crystal; symmetry; case; lab value; method; volume [A^3/atom]
CdPRb; P6_3/mmc; -; -; r2SCAN+rVV10+SOC; 29.4
Ge6Se5Te; C2/m; -; -; BLYP; 26.1
GeP2Zn; Pna2_1; -; GeP2Zn (I-42d): volume = 20.05 Å³/atom (diffraction); MACE-MPA-0 (machine-learned potential); 20.7
Cu2RhTi; P4/nmm; -; -; PBEsol; 13.1
CdHg2Te4Zn; P-4m2; biaxially strained by +2% in the (110) plane; -; r2SCAN+rVV10+SOC; 33.2
TiMo3C2N2; P-3m1; -; -; r²SCAN; 10.2
corundum-type O3V2; R-3c; -; volume = 9.91 Å³/atom (diffraction); MACE-MPA-0 (machine-learned potential); 10.7
Ge3O8Zn2; C2/m; -; Ge3O8Zn2 (P4332): volume = 10.65 Å³/atom (diffraction); MACE-MPA-0+D3(BJ) (machine-learned potential); 10.7
Al2Pt9Sn; P-3m1; -; -; r²SCAN; 15.2
SeSn; Fmm2; 3 GPa; SeSn (Fm-3m) at ambient pressure: volume = 27.27 Å³/atom (diffraction); rev-vdW-DF2; 26.6
wurtzite BeO; P6_3mc; -; volume = 6.90 Å³/atom (diffraction); HSE06; 6.8
Au5Nb; Cmmm; uniaxial strain ε = -1.6% along [001]; -; r²SCAN; 17.6
Pd2PtSn; P4/mmm; -1.5% biaxial strain in the (001) plane; -; vdW-DF2; 18.5
SrLaO4; Cm; +2.25% biaxial strain in the (100) plane; -; PET-OMat-S (machine-learned potential); 17.1
OZn; P6_3mc; biaxially strained by -1% in the (11-20) plane; -; r2SCAN+D4; 11.6
HfPtSi; F-43m; -; HfPtSi (Pnma): volume = 15.91 Å³/atom (diffraction); PET-OMAD-S (machine-learned potential); 18.4